Compound  Symmetry  System  Method  Remark  Result  experiment
LaScH4  R-3m  -  PET-OMat-S (machine-learned potential)  without LO-TO splitting  highest zone-center phonon 1194 cm⁻¹  -
TiNbRu2  P4/mmm  -  PBE  doubtful: it includes the strain energy of another functional's geometry  formation energy -0.47 eV per atom  -
Hf2ZrS6  C2/m  isolated sheet, 1 layer  PBE+D3(BJ)  -  formation energy -1.60 eV per atom  -
In4GaP5  Cm  -  PW91  -  computed widest gap near the Fermi level 0.521 eV; computed gap between filled and empty levels 0.521 eV  Ga0.2In0.8P (alloy, F-43m): band gap = 1.54 eV (single crystal, 300 K, direct, absorption)
Ga2AlNP2  Imm2  -  PBEsol  -  hole mass (harmonic mean over directions) 0.212 m_e; shear modulus (Hill average) 59.94 GPa; Young's modulus (Hill average) 151.6 GPa; Poisson's ratio (Hill average) 0.265; Vickers hardness (empirical estimate) 9.051 GPa  -
Nb3WS3Se4Te  Cm  -  MACE-MPA-0 (machine-learned potential)  doubtful: it includes the strain energy of another functional's geometry  energy of mixing from W4S3Se4Te and Nb4S3Se4Te in the Cm structure -13.77 meV/atom  -
GaBAl6N8  Pm  -  HSE06@PBE  -  computed band gap 5.14 eV  -
GaAl3O6  R3  Hg-for-Ga substitution, 1 in 4  PBEsol  -  substitution energy 6.52 eV  -
Sc2S2Se  I-4m2  -  r2SCAN  -  electron effective mass 0.35 electron masses  -
Ge4TeS3  R3m  -  PBE  -  density 4.383 g/cm³; mean distance to the nearest neighbour 2.510 Å; lattice constant a 7.226 Å; lattice constant c 12.93 Å; mean distance from Te to its 3 nearest neighbours 2.944 Å; mean distance from S to its 3 nearest neighbours 2.457 Å  -
α-quartz SiO2  P3221  -  Tersoff (force field)  -  volume 13.7 Å³ per atom  volume = 12.57 Å³/atom (diffraction)
PdNb2S3Se3  Cm  isolated sheet, 1 layer  PBE+D3(BJ)  -  mean distance to the nearest neighbour 2.461 Å; height between the outermost atoms 3.824 Å; lattice constant a 3.283 Å; lattice constant b 18.38 Å  -
Ta3Nb3P2N4  P1  -  PBEsol  doubtful: it includes the strain energy of another functional's geometry  formation energy -0.92 eV per atom  -
In6Se5S  Cm  isolated sheet, 2 layers  HSE06@PBE  doubtful  electron affinity 4.45 eV  -
lanthanum lutetium oxide  P2_1/m  -  HSE06@PBE  -  computed smallest direct gap 5.998 eV  LaLuO3 (Pnma): optical gap = 5.6 eV (at an unstated temperature, on a single crystal)
Sr3CrN3  P6_3/m  (0001)-oriented surface, 7.9 Å film  MACE-MPA-0 (machine-learned potential)  -  surface energy 0.55 J/m²  -
2H-copper indium oxide  -  Pb-for-In substitution, 1 in 8  PBEsol  doubtful  net spin moment of the cell 0.107 μB; largest spin moment on one atom 0.018 μB  -
In3Al3As2PBi3  Cm  -  PBE  -  volume 30.8 Å³ per atom  -
Ge3Si5  Pm  Sb-for-Ge substitution (site 2 of 3), 1 in 12  LDA  -  computed gap between filled and empty levels 0.000 eV; computed widest gap near the Fermi level 0.270 eV  -
GeBi2Te4  R-3m  isolated sheet, 2 layers  LDA  -  cleavage energy 0.28 J/m²  -
Ti5C2N3  R-3m  neutral O interstitial, 40-atom cell, from the pure elements  PBE  doubtful: it includes the strain energy of another functional's geometry  formation energy 2.92 eV  -
half-Heusler LuPtBi  F-43m  -  optB88-vdW  -  density of states within about 0.2 eV of the Fermi level 0.083 states/eV per atom  -
bronze-phase titanium dioxide  -  (100)-oriented surface, 17.6 Å film  PBE  -  electron affinity 4.71 eV  TiO2 (rutile, P42/mnm): electron affinity = 4 eV (single crystal, vacuum-reduced n-type, derived using Au work function 4.9 eV, Au Schottky barrier height)
Tl3SbS3  R3m  -  PBE  -  lattice constant a 9.808 Å; lattice constant c 7.651 Å; density 6.496 g/cm³; mean distance to the nearest neighbour 2.720 Å; mean distance from Sb to its 3 nearest neighbours 2.469 Å  a = 9.519, c = 7.364 Å (diffraction)
ZrNbO4  P-4m2  neutral O-site vacancy (4-fold site), 24-atom cell  PBEsol  doubtful  density of states within about 0.4 eV of the Fermi level 0.383 states/eV per atom  -
Ta2Te  P4/nmm  isolated sheet, 2 layers  LDA  -  work function 4.04 eV  -
TlBiSeTe  R3m  (11-20)-oriented surface, 8.7 Å film  HSE06@PBE  -  ionization energy 4.81 eV  -
Si3C2Ge  P2_1  -  MACE-MPA-0 (machine-learned potential)  -  bulk modulus 143 GPa  -
Al5AsSb4  R3m  (11-20)-oriented surface, 8.6 Å film  PBEsol  -  mean distance to the nearest neighbour 2.597 Å; distance between the film's outermost nuclei 7.217 Å; shortest distance between two atoms 2.433 Å  -
TlAlPAs  P3m1  (11-20)-oriented surface, 12.3 Å film  PBEsol  -  ionization energy 4.84 eV  -
zinc-blende AlAs  F-43m  (110) surface, 10.0 Å film  HSE06  -  computed band gap 1.39 eV  bulk AlAs (F-43m): band gap = 2.16 eV (298 K)
Y2TaNbO8  P-1  -  SevenNet-0+D3(BJ) (machine-learned potential)  -  bulk modulus 172 GPa  -